r²SCAN+D3(BJ) predicts that Li$_{2}$OsCl$_{6}$ (R-3) has a ΔH$_{f}$ of -1.32 eV per atom.
revTPSS gives ZrRuRh$_{2}$B (P4/mmm) a ΔH$_{f}$ of -0.65 eV per atom.
r²SCAN+rVV10 predicts that YIr$_{4}$In (F-43m) has a ΔH$_{f}$ of -0.42 eV per atom.
PET-MAD-S 1.6 (machine-learned potential) predicts that cubic GeTe (Fm-3m) (remark: doubtful: it includes the strain energy of another functional's geometry) has a ΔH$_{f}$ of 0.00 eV per atom. When GeTe (R3m) is measured, the formation enthalpy is -49.5 kJ/mol (powder, 298 K).
BEEF-vdW predicts that C$_{2}$H$_{3}$AuClN (P2$_{1}$/m) (remark: doubtful: it relaxed to a cell whose proportions differ from the given one's by over 8%) has a ΔH$_{f}$ of -0.12 eV per atom.
SOGGA11 predicts that MgHg$_{3}$ZnTe$_{5}$ (R3m) has a ΔH$_{f}$ of -0.44 eV per atom.
r²SCAN-L gives Na$_{3}$AsS$_{4}$ (sodium tetrathioarsenate) (I-43m) a ΔH$_{f}$ of -0.91 eV per atom.
GGA-PBEsol predicts that Lu$_{2}$ZnSb (Amm2) has a ΔH$_{f}$ of -0.64 eV per atom.
r²SCAN+D3(BJ) gives KLaSi2O6 (Fm-3m) a ΔH$_{f}$ of -2.92 eV per atom.
optB88-vdW predicts that Sr$_{2}$Pd$_{2}$SbAs (C2/m) has a ΔH$_{f}$ of -0.89 eV per atom.
r²SCAN gives Pb$_{4}$SnS$_{5}$ (I4/mmm) a ΔH$_{f}$ of -0.63 eV per atom.
r²SCAN predicts that In$_{2}$SeS (Pmn2$_{1}$) has a ΔH$_{f}$ of -0.68 eV per atom.
HSE gives Ni8AgAu (P2/m) (remark: doubtful: the cell isn't fully relaxed) a ΔH$_{f}$ of 0.01 eV per atom.
LDA gives Ta$_{2}$HfSiC$_{4}$ (P3m1) (remark: doubtful: it includes the strain energy of another functional's geometry) a ΔH$_{f}$ of 0.00 eV per atom.
BLYP gives Cd2Zn3Te5 (I-4m2) (remark: doubtful: it includes the strain energy of another functional's geometry) a ΔH$_{f}$ of -0.51 eV per atom.
RPA@r²SCAN predicts that yuanjiangite (AuSn) has a ΔH$_{f}$ of -0.12 eV per atom. Experiment gives it a formation enthalpy of -30.8 kJ/mol, or -0.1596 eV/atom (solution calorimetry).